DFT results

Calculations on potassium copper niobium sulfide (KCu2NbS4) [Ama2] with TASK yield a computed band gap of 2.18 eV.

Calculations on weberite-type TaLa3O7 with HSE yield a computed Eg (direct) of 5.08 eV and a computed fundamental gap including spin–orbit effects of 4.97 eV. Measurements on it find a band gap of 4.6 eV (orthorhombic weberite).

With a hybrid's calculation of manganese's light (HSE06 ΔSCF on r2SCAN+U's structure, scaled to measurement), we obtain for Zn2SiO4 [I-42d] a luminescence energy of divalent manganese of 2.299 eV.

Calculations on CaTa2Ir2 [I4/mmm] with r²SCAN yield a volume of 20.5 Å³/atom.